How well do first-principles methods describe Na2Cu2Si4O11 (P-1)?

Volume
- calculated, DFT (r2SCAN): 13.82 Å³/atom
- calculated, r2SCAN+U: 13.79 Å³/atom
- calculated, DFT-PBE: 14.48 Å³/atom
- measured: 13.62 Å³/atom (298 K, diffraction)